{"formula": "cubic BAs", "sg": "F-43m", "xc": "r2SCAN+D3(BJ)", "volume [Å³/atom]": 13.5, "measured": "volume = 13.63 Å³/atom (diffraction)"}
{"formula": "intermetallic Ru2Al3", "sg": "I4/mmm", "xc": "DFT (PBEsol)", "elastic constant C33 [GPa]": 296.5, "elastic constant C44 [GPa]": 122.0, "Poisson's ratio (Hill average)": 0.252, "longitudinal speed of sound in a polycrystal [km/s]": 7.010, "transverse speed of sound in a polycrystal [km/s]": 4.036, "elastic Debye temperature [K]": 560.9}
{"formula": "LaZn", "sg": "Pm-3m", "xc": "DFT (PBEsol)", "bulk modulus [GPa]": 53}
{"formula": "magnesium orthogermanate (Mg2GeO4)", "sg": "Fd-3m", "case": "biaxial ε_∥ = +1.5%, (001) plane", "xc": "DFT (PBEsol)", "lowest optical phonon at the zone centre (negative if imaginary) [cm⁻¹]": 189.7, "mean lattice thermal conductivity at 300 K [W/(m K)]": 26.51, "lattice thermal conductivity across the c axis at 300 K [W/(m K)]": 25.93, "lattice thermal conductivity along the c axis at 300 K [W/(m K)]": 27.67, "mean lattice thermal conductivity at 300 K with a single isotope of each element [W/(m K)]": 27.45}
{"formula": "löllingite (iron diarsenide)", "xc": "rev-vdW-DF2", "volume [Å³/atom]": 15.5, "measured": "volume = 15.24 Å³/atom (diffraction)"}
{"formula": "yttrium scandium gallium nitride YScGaN3", "sg": "P3m1", "xc": "DFT (PBEsol)", "lowest optical phonon at the zone centre (negative if imaginary) [cm⁻¹]": 94.27, "mean electronic relative permittivity": 9.759, "long-wavelength refractive index (mean over directions)": 3.124}
{"formula": "BAlP2", "sg": "P3m1", "xc": "mBJ", "hole mass (harmonic mean over directions) [m_e]": 0.452}
{"formula": "zinc blende gallium antimonide", "sg": "F-43m", "xc": "DFT-LDA", "remark": "doubtful: so small a gap may close between the k-points", "calculated band gap [eV]": 0.04, "measured": "band gap = 0.68 eV (300 K)"}
{"formula": "hexagonal close-packed titanium", "case": "biaxial ε_∥ = -2.4%, (0001) plane", "xc": "GFN1-xTB (tight binding)", "energy relative to the unstrained cell [meV/atom]": 17.77, "mean in-plane stress, positive in tension [GPa]": -7.120}
{"formula": "cubic Rb3Sb", "sg": "Fm-3m", "xc": "PBEsol+D3(BJ)", "volume [Å³/atom]": 38.2}
{"formula": "alpha′-Ag3In", "case": "biaxial ε_∥ = -0.5%, (001) plane", "xc": "DFT (PBEsol)", "remark": "doubtful", "density of states within about 0.2 eV of the Fermi level [states/eV per atom]": 0.295}
{"formula": "antiperovskite Sc3SnC", "xc": "PET-OMAD-S (machine-learned potential)", "bulk modulus [GPa]": 103}